DFT results

trigonal Sn2NiAgCu (space group #156)
functional: RPA@r2SCAN
formation energy: -0.06 eV per atom

rhombohedral Al3CuCo4 (space group #166)
functional: GGA-PBEsol
formation energy: -0.41 eV per atom

tetragonal SnZn2SiP4 (space group #82)
functional: r2SCAN+rVV10
formation energy: -0.32 eV per atom

orthorhombic Cu3Rh5 (space group #65)
functional: r²SCAN
formation energy: 0.10 eV per atom

AlTa4W5 (space group P4/mmm)
functional: LAK
remark: doubtful: it includes the strain energy of another functional's geometry
formation energy: -0.02 eV per atom

tetragonal AuPtTaMg (space group #99)
functional: RPA@r2SCAN
formation energy: -0.48 eV per atom

LaRuSbO6 (space group P312)
functional: r²SCAN
formation energy: -2.15 eV per atom

trigonal AlIn2N2Sb (space group #164)
functional: r²SCAN
formation energy: -0.14 eV per atom

tetragonal Ni2CaSb2 (space group #129)
functional: r2SCAN-L
remark: doubtful: it includes the strain energy of another functional's geometry
formation energy: -0.51 eV per atom

triclinic C6Al2Cl10N2S4 (space group #2)
functional: PET-MAD-S 1.6+D3(BJ) (machine-learned potential)
formation energy: -0.66 eV per atom

monoclinic PbCdLi2O4 (space group #10)
functional: MACE-MPA-0 (machine-learned potential)
formation energy: -1.44 eV per atom

monoclinic HfSn2Se5S (space group #8)
functional: DFT-LDA
remark: doubtful: it includes the strain energy of another functional's geometry
formation energy: -0.67 eV per atom

C20H46N2O2Zn2 (space group P-1)
functional: rVV10
remark: doubtful: the cell isn't fully relaxed
formation energy: -0.24 eV per atom

SnGe3Se3Te (space group Amm2)
functional: HSE
formation energy: -0.19 eV per atom

tetragonal AlCo2Fe (space group #123)
functional: rMS-RPBEl
remark: doubtful: it includes the strain energy of another functional's geometry
formation energy: -0.41 eV per atom
measured: AlCo2Fe (alloy, Pm-3m): formation enthalpy = -0.2332 eV/atom (298 K, high-temperature direct synthesis calorimetry)

trigonal AlGaIn2As4 (space group #156)
functional: PBEsol+D3(BJ)
remark: doubtful: it includes the strain energy of another functional's geometry
formation energy: -0.19 eV per atom

triclinic C16H16N2Te4 (space group #2)
functional: r²SCAN
remark: doubtful: it includes the strain energy of another functional's geometry
formation energy: 0.09 eV per atom

tetragonal Co8WNbTa2 (space group #115)
functional: SevenNet-0 (machine-learned potential)
formation energy: -0.20 eV per atom

monoclinic Lu6As3Sb2Bi (space group #12)
functional: GGA-PBEsol
formation energy: -1.17 eV per atom

tetragonal NaRb2SbO4 (space group #82)
functional: DFT-LDA
remark: doubtful: it includes the strain energy of another functional's geometry
formation energy: -1.78 eV per atom

monoclinic TaTl2Cl2Br4 (space group #12)
functional: GGA-PBEsol
formation energy: -1.05 eV per atom

orthorhombic Ru4Hf3Ge4 (space group #71)
functional: GGA-PBEsol
formation energy: -0.57 eV per atom

monoclinic SnBaLi2STeSe2 (space group #8)
functional: MS2
remark: doubtful: it includes the strain energy of another functional's geometry
formation energy: -1.22 eV per atom

PtAgCuAl (space group Pmmm)
functional: r²SCAN
formation energy: -0.38 eV per atom

orthorhombic Al6Ag2NiPt (space group #38)
functional: r²SCAN
formation energy: -0.28 eV per atom

IrSn2 (space group Fm-3m)
functional: RPA@r2SCAN
formation energy: -0.33 eV per atom

rhombohedral RhKSe2 (space group #166)
functional: HSE
formation energy: -0.93 eV per atom

orthorhombic Cu2SnCdO4 (space group #25)
functional: GGA-PBEsol
remark: doubtful
formation energy: -0.74 eV per atom

orthorhombic AlCuNiRh (space group #47)
functional: revTPSS
remark: doubtful: it includes the strain energy of another functional's geometry
formation energy: -0.45 eV per atom

hexagonal NiZr2Si3 (space group #194)
functional: r²SCAN
formation energy: -0.69 eV per atom

triclinic SnCu2SiH12 (space group #2)
functional: GGA-PBEsol
formation energy: 0.27 eV per atom

monoclinic La4AsP2Se (space group #10)
functional: DFT-LDA
remark: doubtful: it includes the strain energy of another functional's geometry
formation energy: -1.72 eV per atom